CdCl2-type nickel iodide (R-3m); LAK (remark: in its own antiferromagnetic order); net magnetic moment 0.00 μB per atom
NiAs-type manganese arsenide; MS2; net magnetic moment 1.62 μB per atom [lab value: saturation moment per atom 1.7 μB (NiAs type)]
orthorhombic TiOCl (titanium(III) oxychloride) (Pmmn); SCAN (remark: in its own antiferromagnetic order); net magnetic moment 0.00 μB per atom
rock-salt VN (Fm-3m); LAK (remark: in its own antiferromagnetic order); net magnetic moment 0.00 μB per atom
monoclinic TaCl3 (tantalum trichloride) (C2/m); AM05 (remark: it relaxed far from the starting structure); net magnetic moment 0.00 μB per atom
monoclinic V2NaO4 (C2/c); HSE06+D3; net magnetic moment 0.43 μB per atom
FeBr2 (P-3m1); OFR2 (remark: in its own antiferromagnetic order); net magnetic moment 0.00 μB per atom [lab value: saturation moment per atom 1.416 μB (in a saturating field, 4.2 K, magnetization above the metamagnetic transition at 3.15 T)]
spinel nickel chromite (Fd-3m); MS2; net magnetic moment 0.00 μB per atom [lab value: saturation moment per atom 0.043 μB (spinel)]